- trigonal dimolybdenum carbide (Mo<sub>2</sub>C) (space group No. 164), on the lattice of Ta2C: DFT (PBEsol) electrical resistivity at 300 K 17 uOhm cm [observed: unstrained Mo2C (phase not stated): resistivity 70.9 μΩ cm (printed as conductivity)]
- zinc-blende SiGe (space group F-43m), -1.2% biaxial strain in the (110) plane: r2SCAN meta-GGA softest optical mode frequency at q = 0 (negative if unstable) 419.6 cm⁻¹, lattice thermal conductivity at 300 K, averaged over x, y and z 135.0 W/(m K), direction-averaged lattice contribution to the thermal conductivity at 300 K with every element isotopically pure 200.0 W/(m K)
- orthorhombic Ba<sub>2</sub>Ta<sub>2</sub>O<sub>7</sub> (space group No. 74), on the lattice of Ba2Bi2O7: r2SCAN meta-GGA softest optical mode frequency at q = 0 (negative if unstable) -248.6 cm⁻¹
- orthorhombic CsAlSe<sub>2</sub> (space group No. 40), on the lattice of CsAlTe2: DFT (PBEsol) (remark: without LO-TO splitting) highest optical phonon frequency at Γ 400 cm⁻¹
- tetragonal Ru<sub>6</sub>ZnSi (space group No. 123), on the lattice of Fe6ZnSi: HISS density of states N(E) averaged over approximately E<sub>F</sub> ± 0.2 eV 0.245 states/eV per atom
- HfTeH2 (space group R-3m): r2SCAN+D3(BJ) (remark: without LO-TO splitting) highest optical phonon frequency at Γ 1295 cm⁻¹
- orthorhombic Ba<sub>2</sub>Sr<sub>3</sub>Pd (space group No. 71), -2.4% biaxial strain in the (001) plane: HSE06 hybrid DFT softest optical mode frequency at q = 0 (negative if unstable) 31.41 cm⁻¹
- MgAl2Te4 (space group P4/nbm): DFT (PBEsol) V/N 29 A^3/atom
- orthorhombic Ru<sub>3</sub>Zn<sub>2</sub>Si (space group No. 65): HSE06 hybrid DFT heat of formation -0.3 eV/atom
- monoclinic CdHgSeS (space group No. 9): r2SCAN meta-GGA heat of formation -0.5 eV/atom
- monoclinic CsRbK<sub>2</sub>O<sub>4</sub> (space group No. 5): MACE-MPA-0 (machine-learned potential) V/N 23 A^3/atom
- trigonal AlSiS<sub>3</sub> (space group No. 162): rev-vdW-DF2 V/N 19 A^3/atom
- monoclinic PbSi<sub>3</sub>C<sub>3</sub>Sn (space group No. 6), -1% biaxial strain in the (001) plane: DFT (PBEsol) softest optical mode frequency at q = 0 (negative if unstable) 67.46 cm⁻¹
- tetragonal CsLiCdTe<sub>2</sub> (space group No. 119): DFT (PBEsol) electron effective mass m* 0.16 m₀
- Sr2MgSb2 (space group Cmc21): PET-OMat-S (machine-learned potential) isotropic shear modulus μ (Hill approximation) 18.97 GPa, VRH-averaged elastic modulus E 47.29 GPa, polycrystalline Poisson's ratio ν (Hill average) 0.247, longitudinal acoustic velocity (polycrystalline average) 3.647 km/s, polycrystalline transverse sound velocity 2.115 km/s, θ<sub>D</sub>^el 214.2 K
- B11 TiAg: DFT (PBEsol) V/N 17 A^3/atom [observed: TiAg (P4/mmm): volume 17.17 Å³/atom (diffraction)]